Calculated properties

CoGaSn [F-43m] was studied in MS-B86bl, where its mean atomic volume equals 16.9 Å^3/atom.
Within vdW-DF2, silicon carbide [No. 44] (at 15 GPa) is found to have a mean atomic volume of 10.9 Å^3/atom. Measurements on SiC (R3m) at ambient pressure find a volume of 10.35 Å³/atom (diffraction).
Within GFN1-xTB (tight binding), Ga3PAs2 [No. 44] is found to have a mean atomic volume of 23.5 Å^3/atom.
Sn2HgMgP4 [No. 82] (-1.6% uniaxial strain along [001]) was studied in MACE-MPA-0 (machine-learned potential), where its strain energy per atom equals 0.792 meV/atom and its σ_uniaxial (tensile > 0) equals -0.623 GPa.
Y2SeH4 [R-3m] was studied in PBEsol, where its minimum optical phonon frequency ω_min at the Γ point (imaginary modes negative) equals 114.4 cm⁻¹.
Sn5C3Ge2 [No. 119] was studied in PBEsol, where its mean atomic volume equals 20.3 Å^3/atom.
Pb2Ge3C [No. 44] was studied in r2SCAN, where its enthalpy of formation equals 0.52 eV/atom.
Within HSE12, AlRb2H5 [No. 123] (on the lattice of Cs2AlH5) is found to have a minimum optical phonon frequency ω_min at the Γ point (imaginary modes negative) of -48.38 cm⁻¹.
Within r2SCAN, CuRh2Zr [No. 225] (on the lattice of NbRh2Cu) is found to have a mean distance to the closest neighbouring atom of 2.642 Å and an average Zr-site bond length (8 nearest neighbors) of 2.642 Å.
Within vdW-DF3-opt2, WTa2Ge6 [No. 21] is found to have an electronic DOS in a window of about ±0.2 eV centered on the Fermi energy of 0.295 states/eV per atom.
Ru2ZrSc [No. 123] was studied in HSE06, where its calculated band-gap energy equals 0.00 eV.
RhRbSe2 [No. 166] was studied in MACE-MPA-0 (machine-learned potential), where its mean atomic volume equals 24.9 Å^3/atom.
Within optB88-vdW, GaAuSe2 [No. 166] is found to have an electronic DOS in a window of about ±0.2 eV centered on the Fermi energy of 0.089 states/eV per atom.
Within BLYP, MgPtCuGa [F-43m] is found to have an electronic DOS in a window of about ±0.2 eV centered on the Fermi energy of 0.316 states/eV per atom and an average v_F of 10.35 10⁵ m/s.
Na5H3F2 [No. 12] was studied in PET-MAD-S 1.6 (machine-learned potential), where its G_Hill equals 26.14 GPa, its E_VRH equals 60.62 GPa, its VRH Poisson's ratio equals 0.159, its aggregate compressional wave velocity V_P equals 5.656 km s⁻¹, its transverse wave speed c_T in a polycrystalline solid equals 3.600 km s⁻¹ and its Debye temperature from elastic constants equals 503.2 K.
Within HSE06, InK3I4 [No. 139] (+3% uniaxial strain along [100]) is found to have a calculated band-gap energy of 2.93 eV.
Within MEAM (force field), L12 Fe3Pt [Pm-3m] (+2.4% biaxial strain in the (110) plane, other dimensions held) is found to have a strain energy per atom of 19.16 meV/atom and a direction-averaged in-plane stress σ_ip (positive for tension) of 9.521 GPa.
Within PET-OMAD-S (machine-learned potential), defect chalcopyrite CdAl2Te4 [I-4] is found to have a mean atomic volume of 31.6 Å^3/atom.
Within WC, AlAuNb [No. 187] is found to have an electronic DOS in a window of about ±0.2 eV centered on the Fermi energy of 0.642 states/eV per atom, an average v_F of 2.855 10⁵ m/s and an energy per atom referenced to the P63/mmc structure of 36.35 meV/atom.
Within AM05, Ga2ZnHf [No. 123] is found to have a mean atomic volume of 15.9 Å^3/atom.
AlGa4In2N7 [No. 44] was studied in PBEsol, where its m_e* equals 0.13 m0.
CdI2-type vanadium ditelluride (-4.5% biaxial strain in the (0001) plane) was studied in r2SCAN+D3(BJ), where its electronic DOS in a window of about ±0.2 eV centered on the Fermi energy equals 0.574 states/eV per atom, its average v_F equals 2.385 10⁵ m/s, its spin polarisation of the electronic states near the Fermi level equals 70.11 %, its maximum atom-resolved spin moment equals 1.605 Bohr magnetons, its strain energy per atom equals 23.59 meV/atom and its direction-averaged in-plane stress σ_ip (positive for tension) equals -3.707 GPa.
cubic double perovskite strontium aluminum tantalate was studied in r2SCAN+D3(BJ), where its static dielectric constant equals 22.3. In the lab, it shows a static permittivity of 12.
Within HSE12s, Zn2Au2Ba [No. 139] is found to have a minimum optical phonon frequency ω_min at the Γ point (imaginary modes negative) of 55.27 cm⁻¹.